DFT results

When ordered Sr$_{2}$Se$_{0.5}$S$_{2.5}$ [Cm] is calculated with DFT-PBEsol, the static permittivity is 21.2.
When CdZn$_{2}$In$_{2}$O$_{6}$ [R3m] (pressure: 5 GPa) is calculated with DFT-HSE06, the lattice constant a is 3.414 Å, the lattice constant c is 42.61 Å, the density is 6.589 g/cm³, the mean distance to the nearest neighbour is 2.022 Å, the shortest distance from O to its first shell of neighbours is 1.921 Å and the longest distance from O to its first shell of neighbours is 2.163 Å.
We ran DFT-HSE06 on MoNi$_{5}$ [Cmmm] (pressure: 2 GPa) and found that its volume is 11.1 Å³/atom.
We ran DFT-HSE06 on BaAg$_{4}$La [F-43m] (remark: without LO-TO splitting) and found that its top optical phonon is 130 cm-1.
When CuZnHgBS$_{4}$ [I-4] is calculated with HSEsol (remark: doubtful: the cell and its end members may not have kept one structure), the energy of mixing from CuHg2BS4 and CuZn2BS4 in the I-4 structure is -14.16 meV/atom.
When Rb$_{2}$PdTeSe [Imm2] is calculated with DFT-PBEsol, the bulk modulus is 26 GPa.
We ran DFT-PBEsol on Al$_{3}$P$_{2}$As [C222] and found that its mean electron mass is 0.30 m_e.
Experimentally, CrSi2 (P6222) has a highest zone-centre phonon of 456 cm⁻¹ (the highest Raman-active mode, at 295 K, by Raman spectroscopy, on a single crystal). We ran DFT-HSE06 on chromium disilicide [Fddd] ((001)-plane biaxial strain: +2%) (remark: without LO-TO splitting) and found that its top optical phonon is 526 cm-1.
We ran r2SCAN+D3(BJ) on Hf$_{3}$GeO$_{8}$ [I-42m] and found that its static permittivity is 22.0.
When LuGa2N3 [Imm2] (on the lattice of LuAl2N3) is calculated with DD-PBE0, the calculated smallest direct gap is 3.389 eV.
When SrRu$_{2}$Ge$_{2}$ [I4/mmm] is calculated with DFT-r2SCAN, the resistivity from phonons at 300 K (in the basal plane) is 26.02 μΩ cm, the resistivity from phonons at 300 K (along c) is 32.85 μΩ cm, the electron-phonon coupling constant λ is 0.216 and the electrons' mean free path at 300 K is 10.41 nm.
We ran DFT-r2SCAN on BiSeO [I4/mmm] (pressure: 2 GPa) and found that its volume is 20.2 Å³/atom.
When CdAs2 [I4122] (-1% biaxial strain in the (001) plane) is calculated with PBE0, the calculated smallest direct gap is 2.079 eV.
When ordered PbHf$_{0.5}$Zr$_{0.5}$O$_{3}$ [P1] is calculated with DFT-r2SCAN, the long-wavelength refractive index (mean over directions) is 2.335.
We ran DFT-r2SCAN on SnHg$_{2}$Zn$_{2}$Te$_{5}$ [R3m] and found that its energy of formation is -0.27 eV/atom.
We ran r2SCAN+rVV10 on Ga$_{5}$AlP$_{6}$ [P3m1] and found that its energy of formation is -0.55 eV/atom.
When L12 Pt3Ag [Pm-3m] (+1% uniaxial strain along [110]) is calculated with WC+SOC, the mean Fermi velocity is 3.596 10⁵ m/s.
When Ta$_{2}$Ti$_{4}$CN$_{2}$ [C2] is calculated with DFT-PBEsol (remark: without LO-TO splitting), the top optical phonon is 694 cm-1.
When CsRbLiGaH$_{6}$ [P3m1] is calculated with mBEEF, the mean electron mass is 0.44 m_e.
In the lab, unstrained Se (P3221) shows a smallest direct gap of 1.95 eV (at an unstated temperature). We ran HSE06+D3(BJ) on gray selenium (sheared by +1.12% between the [0001] and [1-100] axes) and found that its calculated smallest direct gap is 1.671 eV, its energy relative to the unstrained cell is 0.326 meV/atom and its shear stress is 0.345 GPa.
We ran WC on Li$_{2}$YAlO$_{4}$ [I-42m] (remark: doubtful: it includes the strain energy of another functional's geometry) and found that its energy of formation is -2.98 eV/atom.
We ran r2SCAN+SOC on Cu$_{2}$ZnCl$_{4}$ [P-42m] and found that its hole mass (harmonic mean over directions) is 2.185 m_e.
When MnFe3Ni2Ge2 [Fmmm] is calculated with DFT-r2SCAN, the volume is 12.0 Å³/atom.
When NaMoTl$_{2}$F$_{6}$ [Fm-3m] is calculated with optB86b-vdW, the net moment is 0.30 μB/atom.
When La$_{3}$ScS$_{4}$ [Pm-3m] is calculated with DFT-r2SCAN, the density of states within about 0.4 eV of the Fermi level is 0.620 states/eV per atom, the highest zone-centre vibration of the computed cell is 282.8 cm⁻¹ and the energy of mixing from ScS and LaS in the Fm-3m structure is 118.2 meV/atom.
When Pb$_{4}$SnSe$_{2}$Te$_{3}$ [R3m] is calculated with DFT-r2SCAN, the volume is 32.1 Å³/atom.
We ran PET-OMat-S (machine-learned potential) on ordered AlAs$_{0.2}$Sb$_{0.8}$ [R3m] and found that its volume is 28.9 Å³/atom.
Experimentally, Mg0.25Zn0.75S (alloy, P63mc) has a band gap of 3.95 eV (film, 300 K, optical transmission). When ordered Mg$_{0.25}$Zn$_{0.75}$S [P-43m] ((001)-plane biaxial strain: -3%) is calculated with evGW0@PBEsol, the calculated smallest direct gap is 3.777 eV.
When Ga$_{3}$InNAs$_{3}$ [Pmm2] is calculated with PET-OMat-S (machine-learned potential), the shear modulus (Hill average) is 36.49 GPa, the Young's modulus (Hill average) is 93.05 GPa, the Poisson's ratio (Hill average) is 0.275, the Vickers hardness (empirical estimate) is 5.510 GPa, the longitudinal speed of sound in a polycrystal is 4.649 km/s and the transverse speed of sound in a polycrystal is 2.590 km/s.
When Ta2CrMn2Fe [C2/m] is calculated with DFT-r2SCAN (remark: doubtful), the density of states within about 0.2 eV of the Fermi level is 0.756 states/eV per atom, the spin polarisation near the Fermi level is 7.30 % and the largest spin moment on one atom is 2.305 μB.
When NbMoRu [P4/nmm] is calculated with DFT-r2SCAN, the volume is 15.9 Å³/atom.
When scandium niobate [F-43m] (lattice fixed to that of AlNbO$_{4}$) is calculated with DFT-r2SCAN, the lowest optical phonon at the zone centre (negative if imaginary) is -265.2 cm⁻¹, the mean electronic relative permittivity is 2.462, the long-wavelength refractive index (mean over directions) is 1.569 and the birefringence (extraordinary less ordinary index) is 0.000.